First-principles data

Task: estimate the r2SCAN meta-GGA result for AsBIn₆P₂Sb₄ (space group Cm).
Answer: cell volume per atom 29 A^3/atom

Experimentally, unstrained CCdN2 (R-3m) has a volume of 13.10 Å³/atom (diffraction).
Task: estimate the vdW-DF-cx result for CCdN₂ (space group R3̄m) (-2.4% biaxial strain parallel to (0001)).
Answer: cell volume per atom 13 A^3/atom

Task: estimate the LAK result for CrCuAl (space group I4mm) (remark: not the ground state; doubtful).
Answer: cell volume per atom 13 A^3/atom

Task: estimate the PET-OMat-S (machine-learned potential) result for CoCuTi₄ (space group P4/mmm).
Answer: cell volume per atom 15 A^3/atom